compound & space group & system & measured & method & remark & result \\
\hline
Rb$_2$ZrF$_6$ & P$\bar{3}$m1, trigonal & - & - & r²SCAN & - & formation energy -3.68 eV per atom \\
ScPd & Pm-3m & (110) surface & - & GGA-PBE & - & surface energy 1.17 J/m² \\
Li2CaO2 & P-3m1 & - & - & r²SCAN & - & formation energy -2.46 eV per atom \\
CaScO$_2$Cl & C2/m, monoclinic & - & - & DD-r2SCANH & - & calculated band gap 7.97 eV \\
RhO$_2$H (0001) & R$\bar{3}$m, rhombohedral & another cut & - & r2SCAN+rVV10 & may be polar & surface energy 1.75 J/m² \\
GaAs, doped with 10^19.6 cm⁻³ Be, grown at 900 °C with anion share 0.5 and 10^−1 bar of hydrogen, annealed at 725 °C & - & - & - & VASP (PBEsol) & in holes, at the solubility limit & log10 of the doping limit per cm³ 20.77 \\
Si with 2 C, 1 Ge and 1 H added and 1 host atom(s) removed (charge state −1, configuration 710062) & - & - & - & our DFT code (PBEsol) & - & energy from the start -1.43 eV \\
ThPO & C2/m, monoclinic & - & - & r2SCAN+rVV10 & - & formation energy -2.48 eV per atom \\
ErCu4Al & Cmmm & - & - & r²SCAN & 4f moments left out & magnetic moment 0.00 μB per atom \\
VCr (100) & P4/nmm, tetragonal & no spin & - & GGA-PBE & - & work function 3.97 eV \\
silicon doped with 7×10¹³ cm⁻³ of boron at a strain of −0.6% & - & - & - & VASP (PBEsol) & - & binding energy 35.8 meV; rms radius 3.00 nm; freeze-out temperature 50.8 K \\
Y$_3$Cu$_4$Si$_4$ & Immm, orthorhombic & - & - & r²SCAN & - & volume 16.7 Å³ per atom \\
Ta$_2$Se & P4/nmm, tetragonal & - & volume = 18.67 Å³/atom (diffraction) & r2SCAN+rVV10 & - & volume 18.9 Å³ per atom \\
WMoZn2C & P3m1 & - & - & r²SCAN & - & density 10.54 g/cm³; cohesive energy 4.78 eV/atom; states at Fermi level 0.376 per eV per atom \\
La$_2$Mg$_3$Pd & P4$_3$32, cubic & - & - & the learned potential PET-MAD, at its own relaxed structure and not DFT's & - & volume in a learned potential, at its own relaxed structure 24.75 Å³ per atom; formation energy in a learned potential, at its own relaxed structures -0.312 eV per atom; energy above rivals in a learned potential, at its own relaxed structures 110 meV per atom \\
PdTl$_2$ & I4/mcm, tetragonal & - & volume = 21.58 Å³/atom (diffraction) & GGA-PBE & - & volume 23.3 Å³ per atom \\
CrVO4-type InPO$_4$ & - & - & - & GGA-PBEsol & - & magnetic moment 0.00 μB per atom \\
Pt$_2$InSn$_2$ & P6$_3$mc, hexagonal & - & - & r²SCAN & - & density 11.53 g/cm³; energy above competing phases 25 meV/atom; cohesive energy 4.61 eV/atom; states at Fermi level 0.29 per eV per atom \\
ThSn$_2$O$_4$ & I4/mmm, tetragonal & Sn-site In & - & r2SCAN+rVV10, against HSE06's band edges & - & defect's donor level, below the conduction-band bottom 2.03 eV; defect's acceptor level, above the valence-band top 0.35 eV; defect's deepest level, from the nearer band edge 0.35 eV \\
PbLaCuS$_3$ & Pnma, orthorhombic & - & - & r2SCAN+rVV10 & - & volume 21.9 Å³ per atom \\